DFT results

[PET-MAD-S 1.6 (machine-learned potential)] MgAuP (P4/nmm): lowest Γ-point phonon frequency excluding acoustic modes (imaginary reported as negative) = -42.56 1/cm
[rev-vdW-DF2] ε-Ag3Sn (Pmmn), -0.75% uniaxial strain along [010] (remark: doubtful): density of electronic states g(E) within roughly 0.2 eV on either side of the Fermi level = 0.269 states/eV per atom
[r2SCANh] MgZrIrIn (F4̄3m), (001) in-plane biaxial strain of +3%, no out-of-plane cell relaxation: computed energy band gap = 1.11 eV
[DD-RSH-CAM] lead titanate (PbTiO₃) (Imma): computed energy band gap = 3.40 eV
[optB86b-vdW] L12 Pt3Ag (Pm-3m): cell volume per atom = 15.7 A^3/atom; vs expt.: volume = 14.83 Å³/atom (diffraction)
[HSE06] IrCu₂ (P3̄m1): bulk elastic modulus = 205 GPa
[HSE06] Ba₂La₂O₂SeS₂ (C2/m) (remark: doubtful): mh* (harmonic average over directions) = 0.821 mₑ
[HSE06] SrCu₃O₄ (Cmmm), -1.5% axial strain along [010] at fixed cross-section (remark: doubtful): magnetic moment = 0.12 μB per atom
[PET-OMat-S (machine-learned potential)] Ni₂CuAuSn₈ (I4/mmm): heat of formation = -0.10 eV atom⁻¹
[r2SCAN+D4] Li2MgZnN2 (R3m), +4.5% shear strain between [11-20] and [1-100]: static dielectric constant κ = 11.9
[HSE06+D3(BJ)] Hf₃SSe₄Te (P3m1): cell volume per atom = 24.0 A^3/atom
[r2SCAN] ZrCo₃B (Pm3̄m): cell volume per atom = 11.3 A^3/atom
[r2SCAN] NbAgCo₄ (F4̄3m): density of electronic states g(E) within roughly 0.2 eV on either side of the Fermi level = 1.020 states/eV per atom, degree of spin polarisation around EF = -59.17 %, largest local magnetic moment (spin contribution) = 1.772 Bohr magnetons
[r2SCAN+rVV10] CaNi₂Si (Pmmn): cell volume per atom = 16.6 A^3/atom; vs expt.: CaNi2Si (P63/mmc): volume = 17.16 Å³/atom (diffraction)
[SevenNet-0+D3(BJ) (machine-learned potential)] La₂Pb₂S₃OCl₂ (Pm): heat of formation = -1.83 eV atom⁻¹
[BEEF-vdW] molybdenum phosphide (MoP) (I4₁md): density of electronic states g(E) within roughly 0.2 eV on either side of the Fermi level = 0.619 states/eV per atom, Fermi-surface average of vF = 3.881 10⁵ m/s
[HSE06] hexagonal FeGe (P6/mmm), -3.6% uniaxial strain along [1-100] (remark: without LO-TO splitting): highest-frequency Γ mode without LO–TO splitting = 339 1/cm; vs expt.: unstrained FeGe (cubic B20, P213): highest zone-centre phonon = 290 cm⁻¹ (single crystal, far-infrared reflectivity)
[SCAN+rVV10] AlBN₂ (P4̄m2), [100] axis strained uniaxially by -4.5%: cell volume per atom = 7.7 A^3/atom
[optB86b-vdW] Ti₃NbCu₂ (P4/mmm), in the unit cell of Ti₃NbPd₂: density of electronic states g(E) within roughly 0.2 eV on either side of the Fermi level = 1.346 states/eV per atom, degree of spin polarisation around EF = 3.53 %, largest local magnetic moment (spin contribution) = 0.585 Bohr magnetons
[LDA] Mg₂GeSiSb₄ (I4̄): cell volume per atom = 29.8 A^3/atom
[MACE-MPA-0 (machine-learned potential)] AuCu5Ga2 (I4/mmm): lowest Γ-point phonon frequency excluding acoustic modes (imaginary reported as negative) = 62.34 1/cm
[PBEsol] GaAlP₂ (R3m): mh* (harmonic average over directions) = 0.288 mₑ, Hill-averaged shear modulus GH = 46.84 GPa, Young's modulus (Voigt–Reuss–Hill average) = 117.1 GPa, elastic tensor component C11 = 145.7 GPa, elastic tensor component C12 = 46.48 GPa
[r2SCAN+rVV10] Sn₃As₂P (C2/m): cell volume per atom = 27.2 A^3/atom
[HSE06] LaCuSeTe (R-3m): heat of formation = -1.35 eV atom⁻¹
[PBEsol] CoCu₂ (P6̄2m): density of electronic states g(E) within roughly 0.2 eV on either side of the Fermi level = 1.310 states/eV per atom, degree of spin polarisation around EF = -71.75 %, Hill-averaged shear modulus GH = 44.34 GPa, Young's modulus (Voigt–Reuss–Hill average) = 123.0 GPa, elastic tensor component C11 = 284.8 GPa, elastic tensor component C12 = 147.8 GPa
[PBEsol] In₄AsBi₃ (P4̄3m) (remark: without LO-TO splitting): highest-frequency Γ mode without LO–TO splitting = 182 1/cm
[vdW-DF3-opt2] HgSnAs₂ (I4̄2d): cell volume per atom = 29.1 A^3/atom
[r2SCAN+D3(BJ)-ATM] Cd₃Hg₃Se₂Te₄ (C222): ΔE_mix vs. I4̄m2 Hg₃SeTe₂ and I4̄m2 Cd₃SeTe₂ = 4.485 meV/atom
[r2SCAN] Ga₂BiSbS₄ (P2): volumetric mass density = 5.585 g/cc, average nearest-neighbor distance = 2.508 Å, cell length a = 6.154 Å, lattice parameter b = 3.547 Å, cell length c = 8.396 Å, conventional unit cell angle β = 103.9 °
[r2SCAN+rVV10] Sc4AsSbPBi (P2/m): density of electronic states g(E) within roughly 0.4 eV on either side of the Fermi level = 0.142 states/eV per atom
[PBEsol] YTaC₂ (R3̄m): elastic Debye temperature θD = 579.9 K
[SevenNet-0 (machine-learned potential)] HfTiRu₂ (Fm3̄m), (001) in-plane biaxial strain of +2.4%, no out-of-plane cell relaxation (remark: without LO-TO splitting): highest-frequency Γ mode without LO–TO splitting = 153 1/cm